Simulation summary

According to DFT (r2SCAN), hexagonal RuZrSi [P-62m, #189] (+2% isotropic strain within the (11-20) plane) has an atomic volume of 16.3 Å³/atom. Measurements on unstrained RuZrSi (P-62m) find a volume of 15.78 Å³/atom (diffraction).
According to DFT-PBE, hexagonal FeS [P63/mmc, #194] has an atomic volume of 12.2 Å³/atom. When FeS (P-62c) is measured, the volume is 15.10 Å³/atom (diffraction).